Crystal, Symmetry, Functional, V/N [A^3/atom], experimental value
Sc5Co8Sn3, "Pm-3m, cubic", r²SCAN, 15.2, -
GeRu2O6, "Pbcn, orthorhombic", r²SCAN, 10.0, -
Y2Cu5Bi, P-6m2, r²SCAN, 20.3, -
BaI2, P-3m1, r²SCAN, 54.8, BaI2 (Pnma): volume = 42.18 Å³/atom (diffraction)
Sr6C, "C2/m, monoclinic", r²SCAN, 46.6, -
ScHfFe6, "P-6m2, hexagonal", r²SCAN, 14.1, -
VFeAu, "P4/nmm, tetragonal", GGA-PBEsol, 13.6, -
TiGeSb2S6, "P6_322, hexagonal", optB86b-vdW, 23.9, -
BaMnTaO5, "Pnma, orthorhombic", r2SCAN+U, 13.9, -
KLaRuH6, F-43m, r²SCAN, 11.9, -
chalcopyrite ZnSiN2, -, r²SCAN, 10.2, -
Mn2Fe6H, "Fm-3m, cubic", r²SCAN, 10.7, -